Simulation summary

compound, symmetry, system, functional, remark, result, expt.
Be2HgZnSe4 (beryllium mercury zinc selenide), #8, strained +5.4% in shear between [100] and [010], HISS, -, calculated energy gap 2.4 eV, -
Zr-Co-Sn compound ZrCo4Sn, #216, -, HSE06, -, calculated energy gap 0.0 eV, -
antifluorite dicalcium silicide, -, +3% [001] uniaxial strain, WC, -, V/N 30 Å³ per atom, -
W-Pd-Ag compound WPd2Ag, #123, -, PBEsol, without LO-TO splitting, top zone-centre optical mode 215 cm^-1, -
Rb3AlH6 (rubidium aluminum hydride), #225, -, r²SCAN, doubtful, reciprocal of the direction-averaged inverse hole effective mass 1.988 m_0, -
tetragonal bismuth oxybromide, -, -, SevenNet-l3i5+D3(BJ) (machine-learned potential), -, V/N 21 Å³ per atom, volume = 20.64 Å³/atom (diffraction)
Ba2ZrMnO6 (barium zirconium manganese oxide), #225, -, PBEsol+SOC, not the ground state, net spin moment 0.3 μB per atom, -
Na2FeBr4 (sodium iron bromide), #65, -, HSE06, -, V/N 29 Å³ per atom, -
C40 chromium disilicide, -, under 15 GPa pressure, evGW@r²SCAN, -, calculated energy gap 0.6 eV, CrSi2 (P6222) at ambient pressure: band gap = 0.3 eV (approximate value)
AlGa3Sb2Bi2, Fmm2, -, PBEsol, -, bulk modulus K 47 GPa, -
Ti-Nb-V-Bi compound TiNbVBi, #139, -, HSEsol+SOC, -, density of states within about 0.4 eV of the Fermi energy 0.501 states/eV per atom; alloy formation enthalpy from the P4/mmm parent compounds Ti2VBi and Nb2VBi -11.32 meV atom⁻¹, -
MnFe2Co3, P4/mmm, -2.4% biaxial strain in the (110) plane, r²SCAN, without LO-TO splitting, top zone-centre optical mode 346 cm^-1, -